Simulation summary

At the GFN1-xTB (tight binding) level, β-Ga2O3 in C2/m (+3% biaxial strain in the (001) plane) shows a volume per atom of 11.7 Å³/atom. Experiment gives unstrained Ga2O3 (C2/m) a volume of 10.44 Å³/atom (273 K, diffraction).